Simulation summary

At the HISS+SOC level, wurtzite CdS in #186 (-2.25% uniaxial strain along [1-100], other dimensions held) (remark: without LO-TO splitting) shows a top zone-centre optical mode of 317 cm^-1. When CdS (F-43m) is measured, the highest zone-centre phonon is 246 cm⁻¹ (film, 4.1 nm, 100 K, in situ resonant Raman).
At the TM level, In3Pd2 in #164 (+1.2% uniaxial strain along [0001]) (remark: doubtful) shows a strain-induced change in total energy of 1.031 meV atom⁻¹.
At the LAK level, InZn2Sn in Fm-3m shows a density of electronic states g(E) within roughly 0.2 eV on either side of the Fermi level of 0.424 states/eV per atom.
At the PBEsol level, InCuNi2 in #139 shows a volume per atom of 12.8 Å3/atom.
At the PBEsol level, Cs2RbWF6 in Fm-3m shows a heat of formation of -2.35 eV per atom.
At the r2SCAN+D3(BJ) level, MgTl2S4 in R-3m (on the lattice of MgTl2Se4) shows a mean nearest-neighbour (NN) spacing of 2.546 angstrom and a mean radius of the first coordination shell around the sulfur site of 2.627 angstrom.
According to r2SCAN+rVV10, MnNbTa in #74 has a volume per atom of 16.0 Å3/atom.
According to r²SCAN, Ta2Pd in I4/mmm has a heat of formation of -0.22 eV per atom.
At the rev-vdW-DF2 level, MgScPt in Cmcm (-1.5% biaxial strain in the (001) plane) shows a volume per atom of 18.4 Å3/atom.
At the r²SCAN level, SnCd2Cs2Te4 in #12 shows a heat of formation of -0.80 eV per atom.
At the PBEsol level, In2Ni in #225 shows a K0 of 93 GPa.
According to rVV10, SiS in #36 (+2% biaxial strain in the (010) plane) has a density of electronic states g(E) within roughly 0.2 eV on either side of the Fermi level of 0.034 states/eV per atom, a strain-induced change in total energy of 6.434 meV atom⁻¹ and an avg. in-plane stress (+ = tension) of 2.216 GPa.
According to PBEsol, CuZr2As4 in #115 has a density of electronic states g(E) within roughly 0.2 eV on either side of the Fermi level of 0.252 states/eV per atom.
At the r²SCAN level, Sr6SnS8 in Fm-3m shows a lowest zone-center optical phonon frequency (negative if imaginary) of 73.12 cm^-1, a mean high-frequency relative permittivity of 4.337, a zero-frequency electronic refractive index (directional average) of 2.082 and an optical anisotropy Δn (ne − no) of 0.000.
According to PBEsol, Ag5Ba2AsSe5S in #8 has a lowest zone-center optical phonon frequency (negative if imaginary) of -129.0 cm^-1.
According to HSE06, ZrPbO4 in I41/a has a calculated minimum direct band gap of 2.984 eV and a mh* (harmonic average over directions) of 3.406 m0.
At the r2SCAN+SOC level, Ag5Hf in #123 (+2% biaxial strain in the (001) plane) shows a volume per atom of 18.1 Å3/atom.
According to BEEF-vdW, Co2Ti2Dy in #139 (remark: doubtful: it includes the strain energy of another functional's geometry) has a heat of formation of -0.20 eV per atom.
According to rev-vdW-DF2, BaAu3In in I4mm has a heat of formation of -0.52 eV per atom.
According to LDA, CuAg2AsTe4 in #82 (+1% biaxial strain in the (110) plane) has a density of electronic states g(E) within roughly 0.2 eV on either side of the Fermi level of 0.380 states/eV per atom, a strain-induced change in total energy of 1.452 meV atom⁻¹ and an avg. in-plane stress (+ = tension) of 0.709 GPa.
At the optB86b-vdW level, L12-ordered Pd3Co shows a density of electronic states g(E) within roughly 0.4 eV on either side of the Fermi level of 1.475 states/eV per atom, an electron spin polarization in an energy window around EF of -60.21 % and a maximum spin magnetic moment on a single atom of 2.038 Bohr magnetons. Experimentally, Pd3Co (alloy, Fm-3m) has an ordered moment of 2 μB (for Co, neutron diffuse scattering).
At the PBEsol level, AlBP2 in #156 (at 1.5 GPa) shows a volume per atom of 15.6 Å3/atom.
According to LDA, ordered Mg0.4Cd0.6S in #44 (+2% biaxial strain in the (100) plane, other dimensions held) has a calculated minimum direct band gap of 1.593 eV.
At the PBEsol level, Sn2TiSrBa2O9 in #164 (remark: doubtful: the cell and its end members may not have kept one structure) shows a mixing enthalpy with respect to P-3m1 Ba3TiSn2O9 and P-3m1 Sr3TiSn2O9 of 2.388 meV atom⁻¹.
According to r²SCAN, PbMg3K2P4 in #21 has a lowest zone-center optical phonon frequency (negative if imaginary) of 47.58 cm^-1.
At the r²SCAN level, AlTa2 in #69 shows a calculated energy band gap of 0.00 eV. In the lab, AlTa2 (P42/mnm) shows a band gap of 0 eV (metallic, no gap).
According to r²SCAN, Nb2CoNi3Si4 in C222 has a volume per atom of 12.8 Å3/atom.
According to r²SCAN, NiPt2Fe in #12 has a net spin moment of 1.26 Bohr magnetons per atom.
At the PBEsol level, In4P3Sb in Pmm2 shows a heat of formation of -0.15 eV per atom.
At the PET-OMAD-S (machine-learned potential) level, MgZr2N in C2/m (remark: doubtful) shows a volume per atom of 17.5 Å3/atom.
According to HSE06, BiInAg2Cl6 in #146 (on the lattice of Na2InBiCl6) has a calculated minimum direct band gap of 3.803 eV.
According to r2SCAN+rVV10, Al3Fe4 in #139 has a heat of formation of -0.19 eV per atom.